rVV10 predicts that Mg2CuZnO4 (Pmm2) has a cell volume per atom of 11.3 Å^3/atom. r2SCAN gives triclinic CuHg2GaTeS3 (P1) a cell volume per atom of 24.1 Å^3/atom. HSE06 predicts that tetragonal Be2ZnSe2Te (I-4m2) has a cell volume per atom of 20.7 Å^3/atom. HSEsol gives cubic Gd3AlC (Pm-3m) (biaxial ε_∥ = -2.4%, (001) plane) a cell volume per atom of 22.8 Å^3/atom. HSE06 predicts that trigonal Ti2MoC2Si (P3m1) has a cell volume per atom of 11.7 Å^3/atom. BEEF-vdW gives full-Heusler HfPd2Sn a cell volume per atom of 18.2 Å^3/atom. r2SCAN gives Na2InGaSe4 (I-4) (at 1 GPa) a cell volume per atom of 27.3 Å^3/atom. BEEF-vdW predicts that Hf2V2C3N (Pmmm) has a cell volume per atom of 10.9 Å^3/atom. HISS+SOC gives monoclinic BaW2S6 (C2/m) a cell volume per atom of 24.9 Å^3/atom. r2SCAN+rVV10 gives rhombohedral Bi2Te3 (R-3m) (-3% uniaxial strain along [11-20]) a cell volume per atom of 34.6 Å^3/atom. When unstrained Bi2Te3 (R-3m) is measured, the volume is 33.95 Å³/atom (diffraction). rVV10 predicts that trigonal Zr3S4Te2 (P3m1) has a cell volume per atom of 25.8 Å^3/atom. PBE0-1/3 gives monoclinic Lu2Si2O7 (C2/m) (at 8 GPa) a cell volume per atom of 11.9 Å^3/atom. When Lu2Si2O7 (C2/m) at ambient pressure is measured, the volume is 12.51 Å³/atom (293 K, diffraction). PBEsol gives InGa2Al3Sb6 (P3m1) (+2% biaxial strain in the (11-20) plane) a cell volume per atom of 30.7 Å^3/atom. r2SCAN predicts that NbGeAs (I4mm) has a cell volume per atom of 16.4 Å^3/atom. PBEsol gives Cs2ZnF5 (P4/mmm) (-1% biaxial strain in the (001) plane) a cell volume per atom of 20.7 Å^3/atom. rVV10 predicts that W3Si4 (I4/mmm) has a cell volume per atom of 14.2 Å^3/atom. optPBE-vdW gives monoclinic Pd3Pt5B4 (Cm) a cell volume per atom of 13.4 Å^3/atom. LDA gives rhombohedral MgSc2HfO6 (R3) a cell volume per atom of 11.2 Å^3/atom. r2SCAN+rVV10+SOC gives AgCuIn2Se4 (I-4) a cell volume per atom of 25.8 Å^3/atom. PET-OMat-S (machine-learned potential) predicts that NbNiGe (P-62m) has a cell volume per atom of 14.6 Å^3/atom. PBEsol gives monoclinic ScInGa2N4 (C2/m) a cell volume per atom of 10.6 Å^3/atom. r2SCAN gives orthorhombic AlBNP (Pmm2) (+1.2% [001] uniaxial strain) a cell volume per atom of 11.2 Å^3/atom. r2SCAN+D3(BJ)-ATM+SOC predicts that tetragonal BaMgIn3 (I-4m2) (biaxial ε_∥ = -1%, (001) plane) has a cell volume per atom of 28.6 Å^3/atom. Stillinger-Weber (force field) predicts that orthorhombic Zn2SeTe (Pmc2_1) has a cell volume per atom of 25.6 Å^3/atom. PBEsol gives tetragonal YGaO2Se (P4mm) a cell volume per atom of 16.2 Å^3/atom. r2SCAN gives trigonal EuLaPt2Zn2 (P-3m1) a cell volume per atom of 22.1 Å^3/atom. rVV10 predicts that monoclinic Sn3S2I2 (C2/m) has a cell volume per atom of 33.7 Å^3/atom. BLYP+D3(BJ) gives monoclinic NaGaAs (C2/m) a cell volume per atom of 22.3 Å^3/atom. LDA gives monoclinic TeSe2 (C2) (biaxial ε_∥ = -0.75%, (010) plane) (remark: doubtful: it relaxed to a cell whose proportions differ from the given one's by over 8%) a cell volume per atom of 25.2 Å^3/atom. LDA gives orthorhombic Ti2CuAl (Pmmm) a cell volume per atom of 14.3 Å^3/atom. r2SCAN predicts that CdGaAlSSe3 (P1) (+1% biaxial strain in the (001) plane) has a cell volume per atom of 25.5 Å^3/atom. MACE-MPA-0+D3(BJ) (machine-learned potential) predicts that solid hydrogen peroxide (HO) (P4_12_12) (at 8 GPa) has a cell volume per atom of 6.7 Å^3/atom. Experimentally, HO (P41212) at ambient pressure has a volume of 8.24 Å³/atom (diffraction).